Benchmark for hexagonal GdCl3

Net moment
- calculated, GGA-PBEsol: 1.75 μB/atom
- calculated, DFT-LDA: 1.75 μB/atom
- calculated, GGA-PBE: 0 μB/atom
- calculated, revPBE: 1.75 μB/atom
- calculated, r²SCAN: 1.75 μB/atom
- calculated, HSE: 1.75 μB/atom
- experiment: 1.75 μB (saturation moment per atom)

Lattice constant a
- calculated, GGA-PBEsol: 7.319 Å
- calculated, GGA-PBE: 7.563 Å
- experiment: 7.363 Å (hexagonal)

Formation energy
- calculated, r2SCAN+rVV10: -2.691 eV/atom
- calculated, GGA-PBE: -2.298 eV/atom
- calculated, MACE-MPA-0 (machine-learned potential): -2.398 eV/atom
- calculated, PET-OMat-S (machine-learned potential): -2.463 eV/atom
- calculated, GGA-PBEsol: -2.359 eV/atom
- calculated, r²SCAN: -2.603 eV/atom
- experiment: -1005.3 kJ/mol, or -2.6048 eV/atom (formation enthalpy, 298 K)

Lattice constant c
- calculated, GGA-PBEsol: 4.045 Å
- calculated, GGA-PBE: 4.056 Å
- experiment: 4.11 Å (hexagonal)
- experiment: 4.105 Å (Y(OH)3 type, 298 K)

Volume
- calculated, PET-OMat-S (machine-learned potential): 25.35 Å³/atom
- calculated, GGA-PBE: 25.12 Å³/atom
- calculated, GGA-PBEsol: 23.45 Å³/atom
- calculated, MACE-MPA-0 (machine-learned potential): 25.38 Å³/atom
- calculated, r2SCAN+rVV10: 23.92 Å³/atom
- calculated, r²SCAN: 24.55 Å³/atom
- experiment: 24.09 Å³/atom (diffraction)

Density
- calculated, GGA-PBE: 4.357 g/cm³
- calculated, r²SCAN: 4.46 g/cm³
- calculated, GGA-PBEsol: 4.665 g/cm³
- calculated, r2SCAN+rVV10: 4.58 g/cm³
- experiment: 4.52 g/cm³ (hexagonal, 273 K)
- experiment: 4.542 g/cm³ (hexagonal, 298 K, X-ray density)
- experiment: 4.62 g/cm³ (288 to 298 K)